Calculated properties

When rhombohedral SbInSe2 (R3m) (lattice parameters set to AlInSe2 values) is calculated with r²SCAN, the D(E) averaged from about 0.2 eV below to about 0.2 eV above EF is 0.229 states/eV per atom and the mean Fermi speed is 7.985 10⁵ m/s.
When trigonal Sn4Ge7Si (P3m1) (under biaxial strain of -3% in the (0001) plane, other dimensions fixed) is calculated with r²SCAN, the average nearest-neighbor distance is 2.505 Å, the d_min(Sn–first shell) is 2.549 Å and the longest Sn bond length in the first coordination shell is 2.707 Å.
When tetragonal Ga4InAgS4Se4 (P-42m) is calculated with PET-OMat-S (machine-learned potential), the bulk elastic modulus is 33 GPa.
We ran GGA-PBEsol on tetragonal GaAgS2 (under biaxial strain of -4.5% in the (001) plane, other dimensions fixed) (remark: doubtful) and found that its direction-averaged optical dielectric constant is 7.567 and its long-wavelength index of refraction (isotropic average) is 2.751. Experimentally, unstrained GaAgS2 (I-42d) has an electronic permittivity of 5.7 (optical reflectivity). Experimentally, unstrained GaAgS2 (chalcopyrite, I-42d) has a refractive index of 2.4 (mid-infrared).
When tetragonal CdCuAgGeS4 (I-4) is calculated with SOGGA, the calculated band gap is 0.4 eV.
When cubic NbAlSr2O6 (Fm-3m) (+1% equibiaxial strain in (110)) is calculated with HSE06+BSE, the binding energy of the lowest zero-momentum exciton is 0.698 eV and the index of refraction at 589 nm (excitons included) is 2.197.
We ran r²SCAN on tetragonal Ni2RhMgC (P4/mmm) and found that its V/N is 12 Å3/atom.
When trigonal Mo2N (P-31m) is calculated with GGA-PBEsol, the lowest zone-center optical phonon frequency (negative if imaginary) is 146.0 1/cm.
When tetragonal Cu4YMg3 (P4/mmm) is calculated with MS2, the D(E) averaged from about 0.2 eV below to about 0.2 eV above EF is 0.476 states/eV per atom.
We ran PET-OMat-S (machine-learned potential) on rhombohedral WNb2B6 (R-3m) and found that its Voigt–Reuss–Hill shear modulus is 184.0 GPa, its Young's modulus (Voigt–Reuss–Hill average) is 452.1 GPa, its stiffness matrix element C11 is 570.8 GPa, its stiffness matrix element C12 is 132.1 GPa, its stiffness matrix element C13 is 176.6 GPa and its stiffness matrix element C33 is 404.2 GPa.
We ran GGA-PBEsol on orthorhombic CuIr2Y2 (Immm) and found that its bulk elastic modulus is 137 GPa.
When rhombohedral Sn9Si (R3m) (+2% equibiaxial strain in (0001)) is calculated with r²SCAN (remark: without LO-TO splitting), the highest Γ-point phonon frequency is 319 1/cm.
We ran r²SCAN on InScMo2O8 (P-3m1) (remark: without LO-TO splitting) and found that its highest Γ-point phonon frequency is 980 1/cm.
We ran MACE-MPA-0 (machine-learned potential) on tetragonal WO3 (P4/ncc) (-2% equibiaxial strain in (001)) and found that its highest Γ-point phonon frequency of the simulation cell is 1039 1/cm, its E_strained − E_unstrained is 5.861 meV atom⁻¹ and its mean biaxial stress (tension positive) is -3.589 GPa.
When tetragonal Sc4PS4 (I4/m) is calculated with GGA-PBEsol, the V/N is 19 Å3/atom.
When perovskite InBiO3 (Pna21) (+1.5% equibiaxial strain in (010)) is calculated with r2SCAN0, the calculated smallest valence-to-conduction band gap at the same k-point is 5.418 eV.